Calculated properties

Q: What does PET-OMAD-S (machine-learned potential) give for beta-tin [#141] ((001) in-plane biaxial strain of +2.4%, no out-of-plane cell relaxation) (remark: without LO-TO splitting)?
A: The top zone-centre optical mode is 111 cm-1.
As measured, unstrained Sn (beta-Sn, body-centred tetragonal, I41/amd) has a highest zone-centre phonon of 125.1 cm⁻¹ (300 K, Raman scattering).

Q: What does PET-OMat-S (machine-learned potential) give for hexagonal C2NbV [#187] (remark: without LO-TO splitting)?
A: The top zone-centre optical mode is 708 cm-1.

Q: What does GGA-PBEsol give for trigonal CPZr2 [#164] (remark: without LO-TO splitting)?
A: The top zone-centre optical mode is 517 cm-1.

Q: What does PET-MAD-S 1.6 (machine-learned potential) give for hexagonal BSiW2 [#187] (remark: without LO-TO splitting)?
A: The top zone-centre optical mode is 697 cm-1.

Q: What does PET-OMAD-S (machine-learned potential) give for hexagonal cobalt arsenide [#194] (remark: without LO-TO splitting)?
A: The top zone-centre optical mode is 322 cm-1.

Q: What does PET-OMAD-S (machine-learned potential) give for half-Heusler ScPtSb [F-43m] (remark: without LO-TO splitting)?
A: The top zone-centre optical mode is 226 cm-1.

Q: What does GGA-PBEsol give for breithauptite (nickel antimonide) (under 15 GPa) (remark: without LO-TO splitting)?
A: The top zone-centre optical mode is 326 cm-1.

Task: estimate the DFT-LDA result for cubic SrF2 [Fm-3m] (remark: without LO-TO splitting).
Answer: top zone-centre optical mode 301 cm-1
Measurements on it find a highest zone-centre phonon of 383 cm⁻¹ (fluorite, 300 K).